Calculated properties

Crystal  Symmetry  lab value  Functional  Bulk elastic modulus [GPa]
LaZnSn2  P4/nmm  -  HSE06  59
AgInTe2  R3m  AgInTe2 (I-42d): bulk modulus 34.01 GPa (powder)  PET-MAD-S 1.6 (machine-learned potential)  37
HSbSi  P3m1  -  rev-vdW-DF2  21
Ca₄CdS₆Sr  C2/m  -  PET-OMAD-S (machine-learned potential)  60
MoN₄Zn₃  I4̄2m  -  HISS  170
Li₂O₃Ti  Imm2  -  PBEsol  115
BaCa4O5  C2/m  -  rigid-ion Morse (force field)  97
Rh₂Ru₇  P3̄1m  -  HSE06  341